WMo3S3Se5 (P3m1, No. 156), -3.6% biaxial strain in the (0001) plane
functional: PBEsol
remark: doubtful: the gap is so narrow that the bands may be inverted
hole effective mass (harmonic mean over directions): 1.603 m0

3C-SiC
functional: PBE+D3(BJ)
cell volume per atom: 10.3 A^3/atom
expt.: volume 10.35 Å³/atom (diffraction)

Zn2SnGeO6 (R3)
functional: MACE-MPA-0+D3(BJ) (machine-learned potential)
Hill-averaged shear modulus G_H: 86.13 GPa
VRH Young's modulus: 224.9 GPa
c11: 337.7 GPa
c12: 152.2 GPa
c13: 124.3 GPa
c33: 273.4 GPa

30R-ZnS, started as R3m (form 1)
functional: Stillinger-Weber (force field)
cell volume per atom: 19.7 A^3/atom
expt.: ZnS (4-layer polytype, P63mc): volume 19.81 Å³/atom (diffraction)

BaPbSn2O6 (Amm2, No. 38), -1.5% biaxial strain in the (100) plane
functional: r2SCAN
lattice parameter a: 8.302 Å
cell length b: 5.726 Å
c: 5.757 Å
theoretical density: 8.228 g/cm3
average nearest-neighbour interatomic distance: 2.158 Å
minimum first-shell distance around Pb: 2.454 Å

2H-WS2 (P6_3/mmc, No. 194)
functional: rev-vdW-DF2
B_0: 60 GPa
expt.: bulk modulus 61 GPa

Zn2InGaO5 (P63/mmc), +3% biaxial strain in the (0001) plane, other dimensions held
functional: PBEsol
effective mass of electrons: 0.17 m0
expt.: unstrained Zn2InGaO5 (P63/mmc): electron mass 0.2 m_e (Seebeck coefficient against carrier density)

wurtzite GaN (P63mc), +3.6% shear strain between [0001] and [11-20]
functional: RPBE
E_strain: 3.986 meV/atom
shear stress component: 2.980 GPa

SnGeS2, two-dimensional crystal, -0.75% uniaxial strain in its plane, at right angles to a shortest lattice vector
functional: rev-vdW-DF2
transverse in-plane strain ε_trans: 0.336 %

monoclinic GaAlO3 (C2/m), +3.6% shear strain between [001] and [010]
functional: PBEsol
average nearest-neighbour interatomic distance: 1.847 Å
minimum first-shell distance around Al: 1.856 Å
longest Al bond length in the first coordination shell: 2.041 Å

Co10Pd5Ni (Pm, No. 6)
functional: RPBE
remark: doubtful: it includes the strain energy of another functional's geometry
E_form: 0.08 eV/atom

In6P5As (C222, No. 21)
functional: GFN1-xTB (tight binding)
cell volume per atom: 26.8 A^3/atom

SnSiO4 (P2_1/c, No. 14), -2.4% biaxial strain in the (001) plane
functional: r2SCAN
lattice parameter a: 5.142 Å
cell length b: 4.428 Å
c: 5.333 Å
theoretical density: 6.157 g/cm3
average nearest-neighbour interatomic distance: 1.799 Å
minimum first-shell distance around O: 1.717 Å

PdIrSi (P-62m, No. 189)
functional: PBEsol
density of states N(E) averaged over approximately E_F ± 0.2 eV: 0.641 states/eV per atom

Sc2CaHfO6 (R-3, No. 148), at 3 GPa
functional: PBE0+D3(BJ)
calculated minimum direct energy gap: 7.063 eV

PtNi3Si4 (Pm, No. 6), -2.4% biaxial strain in the (001) plane
functional: PBE
density of states N(E) averaged over approximately E_F ± 0.4 eV: 0.303 states/eV per atom

Au (Fm-3m, No. 225)
functional: PBE
cell volume per atom: 17.8 A^3/atom
expt.: volume 16.96 Å³/atom (diffraction)

Ti3Cr3S (Cm, No. 8), +1.6% biaxial strain in the (010) plane
functional: LDA
density of states N(E) averaged over approximately E_F ± 0.2 eV: 0.781 states/eV per atom
E_strain: 5.770 meV/atom
mean in-plane stress σ_∥ (positive = tensile): 4.407 GPa

wurtzite AlSb (P6_3mc, No. 186), +0.8% biaxial strain in the (0001) plane
functional: PBE
cell volume per atom: 30.4 A^3/atom
expt.: unstrained AlSb (F-43m): volume 28.86 Å³/atom (diffraction)

CuAl2 (I4/mmm, No. 139)
functional: PBEsol
E_form: -0.09 eV/atom
expt.: CuAl2 (I4/mcm): formation enthalpy -9.75 kcal/mol (298 K)

Ga3AlO6 (Cm, No. 8), +2% biaxial strain in the (001) plane
functional: PET-MAD-S 1.6 (machine-learned potential)
E_strain: 9.453 meV/atom
mean in-plane stress σ_∥ (positive = tensile): 7.245 GPa

Cs2SeBr6 (Fm-3m)
functional: PBE
cell volume per atom: 38.2 A^3/atom

In2GaN3 (P3m1, No. 156)
functional: r2SCAN
c33: 307.8 GPa
c44: 52.94 GPa
Poisson's ratio from the Hill-averaged bulk and shear moduli: 0.316
calculated Vickers hardness (empirical relation): 9.670 GPa
polycrystalline longitudinal sound velocity: 5.971 km/s
polycrystalline shear wave velocity: 3.100 km/s

Nb2W2S7Se (Pm, No. 6), -1.2% uniaxial strain along [100]
functional: PBE+D3(BJ)
remark: doubtful
density of states N(E) averaged over approximately E_F ± 0.4 eV: 0.450 states/eV per atom

TiMo (Cmmm, No. 65)
functional: WC
cell volume per atom: 15.5 A^3/atom

CoAuSi2 (Pmn2_1, No. 31)
functional: PBE
lattice parameter a: 3.511 Å
cell length b: 5.483 Å
c: 5.945 Å
theoretical density: 9.057 g/cm3
average nearest-neighbour interatomic distance: 2.355 Å

LiLaTi2O6 (I-42m, No. 121), at 4.5 GPa
functional: RPBE
calculated VBM–CBM gap: 2.09 eV

InGaTe2 (P-6m2, No. 187), -0.8% biaxial strain in the (0001) plane
functional: PBEsol+D3
remark: doubtful: the gap is so narrow that the bands may be crossed or inverted
calculated minimum direct energy gap: 0.392 eV

monoclinic Cu2SnS3
functional: PBE
cell volume per atom: 20.6 A^3/atom
expt.: volume 20.06 Å³/atom (293 K, diffraction)

LaAl2 (Fd-3m, No. 227), on the lattice of CaAl2
functional: PBEsol
average nearest-neighbour interatomic distance: 2.972 Å
average distance from the La site to its 16 nearest neighbors: 3.332 Å

MgCd2HgTe4 (Cm, No. 8), +2.4% uniaxial strain along [001]
functional: HSE06+D3(BJ)
calculated minimum direct energy gap: 1.447 eV

HfZrVSe6, two-dimensional crystal, +1% biaxial strain in its plane
functional: PW91
density of states N(E) averaged over approximately E_F ± 0.2 eV: 0.643 states/eV per atom
near-E_F spin polarization: 35.87 %
maximum spin magnetic moment on a single atom: 1.747 μ_B